MoCo2 in Immm, +1% biaxial strain in the (001) plane | DFT-r2SCAN | atomic volume: 12.5 Å³/atom
RuCu3Al2 in Cmmm | r²SCAN+rVV10 | atomic volume: 12.6 Å³/atom
Ta3Sn in Cmmm | DFT-PBEsol | atomic volume: 18.2 Å³/atom; vs observed: Ta3Sn (Pm-3n): volume = 18.36 Å³/atom (diffraction)
Ba3N2 in R-3c | PET-OMAD-S (machine-learned potential) | atomic volume: 25.7 Å³/atom
BeMgZn2S4 in P-42m | PET-OMat-S+D3(BJ) (machine-learned potential) | atomic volume: 18.6 Å³/atom
Au2AlGaS4 in I-4 | PET-OMAD-S (machine-learned potential) | atomic volume: 20.7 Å³/atom
VRh2Ga in P4/mmm | AM05 | atomic volume: 13.3 Å³/atom
Fe2AlSi2 in P-3m1 | OFR2 | atomic volume: 12.2 Å³/atom